Calculated properties

## L21 FeCo2Si
WC results
mean Fermi velocity ⟨v_F⟩: 2.597 10⁵ m/s
largest on-site spin moment: 2.690 Bohr magnetons
observed: ordered moment 2.6 μB (L2_1 full Heusler, for Fe, 300 K, XMCD at L2)

## Cs2 Hg1 Se2 in Pbam
PBE+D3(BJ) results
conduction-band effective mass: 0.44 m_0

## Se1 Te2 Zn3 in C2221
DFT-PBEsol results
formation energy per atom: -0.48 eV/atom

## Fe1 Mn1 Ni1 Pt1 in P4mm
DFT (LDA) results
remark: not the ground state
magnetization M: 0.99 μB per atom

## B1 In1 Sb2 in P-4m2
PET-OMAD-S (machine-learned potential) results
frequency of the lowest Γ-point optical mode (negative values denote imaginary frequencies): 74.12 cm⁻¹

## α-quartz GeO2 in P3221
DFT-PBE results
atomic volume: 14.4 A^3/atom
observed: volume 13.54 Å³/atom (298 K, diffraction)

## Ge3 Se4 Sn1 in Pm, +2.25% shear deformation between [010] and [001]
rev-vdW-DF2 results
conduction-band effective mass: 0.23 m_0

## Ge1 Ni3 Ru1 Si3 in Pm
DFT-r2SCAN results
remark: doubtful: it includes the strain energy of another functional's geometry
formation energy per atom: -0.46 eV/atom

## Li2TaNbO6 in R3
HSE06@PBE results
computed lowest direct bandgap: 5.479 eV

## Mo1 S2 Se2 W1 in P-6m2, (0001)-plane biaxial strain: -0.75%
GW (G0W0@PBE) results
remark: doubtful
computed lowest direct bandgap: 2.342 eV
observed: Mo1 S2 Se2 W1 (alloy, P63/mmc): optical gap 1.74 eV (nanostructure, UV-Vis absorbance)

## vacancy-ordered double perovskite Rb2SnCl6 in Fm-3m, -1.5% uniaxial strain along [110]
AM05 results
atomic volume: 30.3 A^3/atom
observed: unstrained Rb2SnCl6 (Fm-3m): volume 28.94 Å³/atom (diffraction)

## Cr1 O2 Pt1 in C2/m, uniaxial [001] strain of +3.6%, laterally clamped
DFT-PBEsol results
magnetization M: 0.00 μB per atom